First-principles data

| compound | symmetry | theory | volume [Å³ per atom] | expt. |
|---|---|---|---|---|
| Sc$_{2}$TiNiIr$_{2}$Al$_{3}$ | Amm2 | r2SCAN | 15.8 | - |
| Ca$_{3}$NiZn$_{2}$ | Pnma | r2SCAN | 25.0 | - |
| CsS$_{3}$ | P$\bar{1}$ | r²SCAN+rVV10 | 31.5 | volume 30.64 Å³/atom (diffraction) |
| Ni$_{2}$GaAl | Fm$\bar{3}$m | r2SCAN | 11.8 | - |
| Ti$_{3}$Co$_{2}$Ga$_{4}$ | C2/m | r2SCAN | 14.3 | - |
| SrCo(PO$_{4}$)$_{2}$ | R$\bar{3}$ | r²SCAN+U | 11.3 | - |
| Sr2Pt4GeAs3 | P-4m2 | r2SCAN | 19.9 | - |
| Li$_{3}$Pd$_{2}$Ga$_{3}$ | R3m | r2SCAN | 14.0 | - |
| V15Al | Pm-3m | r2SCAN | 13.5 | - |
| RbAgMnCl$_{5}$ | C2/c | r²SCAN+U+rVV10 | 27.7 | - |
| Zr$_{2}$Ti$_{4}$C$_{3}$As$_{3}$ | C2/c | r2SCAN | 14.3 | - |
| MgAuZnGa | R3m | r2SCAN | 18.1 | - |
| C6H6AgN3O5 | P-1 | r²SCAN+rVV10 | 9.4 | volume 9.90 Å³/atom (173 K, diffraction) |
| CuCo$_{3}$Sn$_{2}$S$_{8}$ | Imm2 | r2SCAN | 17.8 | - |
| La$_{2}$InN$_{3}$ | C2/c | r2SCAN | 17.4 | - |
| Li$_{3}$V$_{5}$O$_{10}$ | P$\bar{1}$ | r²SCAN+U | 10.1 | - |
| In$_{2}$(C$_{2}$O$_{4}$)(SeO$_{3}$)$_{2}$·4H$_{2}$O | P$\bar{1}$ | r²SCAN+rVV10 | 10.5 | - |
| Al3 Nd1 O8 Pb2 | Pn-3m, cubic | r2SCAN | 15.5 | volume 15.38 Å³/atom (diffraction) |
| YNiBi | P6$_{3}$mc | r2SCAN | 21.8 | - |
| Mg$_{3}$ZrPd$_{12}$ | P4/mmm | r2SCAN | 15.4 | - |
| Cu2FeScO4 | P-3m1 | r²SCAN+U | 12.1 | - |
| CsMgNpTe$_{3}$ | Cmcm | r²SCAN+rVV10 | 38.6 | - |
| Y4CuAl | C2/c | r2SCAN | 27.3 | - |
| Sr$_{2}$DyPuO$_{6}$ | P2$_{1}$/c | r²SCAN+U | 15.2 | - |
| Au$_{2}$HfGa | I4/mmm | r2SCAN | 17.9 | - |
| Li2IrF6 | P42/mnm | r2SCAN | 10.8 | - |
| FeHP$_{2}$O$_{7}$ | P2$_{1}$/c | r²SCAN+U | 11.3 | - |
| Cs$_{2}$Am(AsO$_{4}$)$_{2}$ | I4$_{1}$/amd | r2SCAN | 18.4 | - |
| HfFeAl$_{2}$ | P2$_{1}$/m | r2SCAN | 15.8 | - |
| FrMgAlF$_{6}$ | Imma | r2SCAN | 14.3 | - |
| Ca$_{2}$FeWO$_{6}$ | P$\bar{1}$ | r²SCAN+U | 11.9 | - |
| SrLaCuGaO$_{5}$ | Cc | r2SCAN | 13.6 | - |